TaW2 (I4/mmm) | DFT (PBEsol) | mean atomic volume: 16.3 Å^3/atom
WC-type NbN, -2% biaxial strain in the (11-20) plane | DFT (PBEsol) | mean atomic volume: 10.4 Å^3/atom [observed: unstrained NbN (P-6m2): volume = 10.44 Å³/atom (diffraction)]
zinc-blende Si0.5Ge0.5 (F-43m) | BLYP | mean atomic volume: 23.0 Å^3/atom
MoHfC2 (P-3m1) | DFT (PBEsol) | mean atomic volume: 11.6 Å^3/atom
TaWC2 (P-6m2) | DFT (PBEsol) | mean atomic volume: 10.8 Å^3/atom
NbSiAs (P4/nmm), -3.6% biaxial strain in the (001) plane | PET-OMat-S (machine-learned potential) | mean atomic volume: 15.6 Å^3/atom [observed: unstrained NbSiAs (P4/nmm): volume = 16.04 Å³/atom (diffraction)]
SrIn2 (P6_3/mmc) | DFT (PBEsol) | mean atomic volume: 28.6 Å^3/atom
InBN2 (P-4m2), -1% biaxial strain in the (110) plane | DFT (PBEsol) | mean atomic volume: 9.8 Å^3/atom